Calculated properties

Calculations on Pd6GeSi2 [P-6, #174] with DFT-PBE yield a volume per atom of 14.8 Å³ per atom.
With DFT-PBEsol, we obtain for ordered Hg0.5Zn0.5S [P3m1, #156] (-0.5% (10-10) biaxial strain) a volume per atom of 22.1 Å³ per atom.
With DFT-PBEsol, we obtain for Ta2ScYO8 [P2, #3] (+1.5% (010) biaxial strain) a volume per atom of 12.2 Å³ per atom.
Calculations on Al2Cu [C2/m] (-0.5% biaxial strain in the (001) plane) with EAM (force field) yield a volume per atom of 13.4 Å³ per atom. In the lab, unstrained Al2Cu (I4/mcm) shows a volume of 14.96 Å³/atom (diffraction).
Calculations on ZnCaTe2 [R-3m, #166] with DFT-PBE yield a volume per atom of 28.4 Å³ per atom.
Calculations on Sc2O3 [Pbcn, #60] with DFT-PBE yield a volume per atom of 11.6 Å³ per atom. Measurements on Sc2O3 (Ia-3) find a volume of 11.89 Å³/atom (296 K, diffraction).
With TPSS, we obtain for dhcp Al a volume per atom of 16.2 Å³ per atom. In experiments on Al (Fm-3m), the volume is 16.41 Å³/atom (diffraction).
With DFT (r2SCAN), we obtain for rock-salt ScAs [Fm-3m] a volume per atom of 20.5 Å³ per atom. In experiments on it, the volume is 20.39 Å³/atom (diffraction).
Calculations on AgOsYLu [F-43m, #216] with DFT (r2SCAN) yield a volume per atom of 20.5 Å³ per atom.
Calculations on VTiTa3C5 [I4mm, #107] (uniaxially strained by +2.25% along [001]) with MACE-MPA-0 (machine-learned potential) yield a volume per atom of 10.8 Å³ per atom.
Calculations on ordered ZnS0.4Te0.6 [R3m, #160] (uniaxially strained by -2.25% along [1-100]) with Stillinger-Weber (force field) yield a volume per atom of 24.9 Å³ per atom.
Calculations on Al8Te2Se3S3 [Cm, #8] (-1.5% (100) biaxial strain) with r2SCAN+D3(BJ) yield a volume per atom of 24.8 Å³ per atom.